DFT results

DFT (PBEsol) gives a neutral N-site vacancy (V_{N}) in soda niter (NaNO3) (40-atom cell) a net spin magnetisation per cell of 1 μB and a largest on-site spin moment of 0.334 μB.
optB88-vdW gives a neutral La-site vacancy (V_{La}) in La1 O8 Si2 Ta1 (I-4m2) (48-atom cell, from the pure elements) (remark: doubtful: it includes the strain energy of another functional's geometry) a formation energy E_f of 14.42 eV.
revPBE gives a t-hafnium dioxide(100) slab (7.2 Å film) an electron affinity of 1.91 eV. Experimentally, HfO2 (phase not stated) has an electron affinity of 2.5 eV.
PET-OMat-S (machine-learned potential) gives Cr2 Si6 W1 (C222) a compression modulus of 210 GPa.
DFT (r2SCAN) predicts that a Ge1 Si1 Ti1(100) slab (C2/m) (6.9 Å film) has an electronic DOS in a window of about ±0.2 eV centered on the Fermi energy of 0.463 states/eV per atom.
MACE-MPA-0 (machine-learned potential) predicts that a neutral Mg-site vacancy (V_{Mg}) (site 5 of 7) in Bi1 Mg14 Si1 (Amm2) (32-atom cell, from the pure elements) has a formation energy E_f of 0.55 eV.
PBE+D3(BJ) gives a neutral Hg-on-Cd antisite (Hg_{Cd}) (site 2 of 4) in Cd4 Hg2 S3 Se3 (P3m1) (36-atom cell, from the pure elements) (remark: doubtful: it includes the strain energy of another functional's geometry) a formation energy E_f of 0.86 eV.
HSE03 gives ScInN2 (Pm) a calculated widest gap in the density of states around EF of 1.651 eV and a calculated highest occupied to lowest unoccupied eigenvalue gap of 1.651 eV.
PET-OMAD-S (machine-learned potential) predicts that an Al3 As2 Bi1(100) slab (I-4m2) (8.3 Å film) has a specific surface energy of 0.58 J/m2.
BLYP predicts that Sc3In2Ga3BAl3N12 (P3) (remark: doubtful: it includes the strain energy of another functional's geometry) has an energy of mixing ΔE_mix (reference states: Sc3Ga5BAl3N12 and Sc3In5BAl3N12, both in space group P31m) of -11.94 meV per atom.
DFT-LDA gives SbPO4 (antimony orthophosphate) (P2_1/m) a hole conductivity effective mass (directional harmonic mean) of 0.910 m0.
DFT-LDA gives Mg1 Te3 Zn2 (P3m1) (remark: doubtful: it includes the strain energy of another functional's geometry) a formation energy of -0.51 eV atom⁻¹.
PET-OMat-S (machine-learned potential) predicts that cubic indium mononitride has a V/N of 16.1 Å^3/atom. Experimentally, InN (P63mc) has a volume of 15.39 Å³/atom (diffraction).
DFT (r2SCAN) predicts that ordered Ge0.1Si0.9 (Cm) has a V/N of 20.3 Å^3/atom.
PBEsol+D3(BJ) gives Bi2 Sb4 Te9 (Cm) a calculated band gap of 0.18 eV.
DFT (PBE) gives Al2NP (Pmc21) a cell length a of 3.493 Å, a b-axis length of 6.077 Å, a length of lattice vector c of 5.651 Å, a ρ_calc of 2.739 g/cm³, a mean nearest-neighbour (NN) spacing of 2.038 Å and an average distance between Al and its 2 nearest neighbours of 1.958 Å.
PBEsol+D3(BJ) gives a neutral Hg-site vacancy (V_{Hg}) in Ba2 Cu1 Hg1 S4 (P4/mmm) (32-atom cell) (remark: doubtful) an electronic DOS in a window of about ±0.4 eV centered on the Fermi energy of 0.320 states/eV per atom.
DFT (PBEsol) predicts that RuCo2NiSi8 (Cm) has a V/N of 13.2 Å^3/atom.
DFT (r2SCAN) gives Al4 As1 P2 Sb1 (Pmm2) a hole conductivity effective mass (directional harmonic mean) of 0.369 m0.
DFT (r2SCAN) predicts that a L10 AuCu(110) slab (P4/mmm) (4.0 Å film) has a vacuum work function of 5.14 eV.
DFT (r2SCAN) gives Cu substituting for Mg in MgSnSb2 (R3m) (25% Cu) an electronic DOS in a window of about ±0.4 eV centered on the Fermi energy of 0.252 states/eV per atom.
PBE+D4 predicts that CsRbO2 (Imm2) has a calculated smallest valence-to-conduction band gap at the same k-point of 1.835 eV.
DFT (PBEsol) gives Ag1 Cu3 O2 (R-3m) (remark: doubtful) a static dielectric constant κ of 11.1.
DFT (PBE) gives C2 Ge1 N8 Si1 Sn2 (Pm) (remark: doubtful) an effective mass of electrons of 0.43 m0.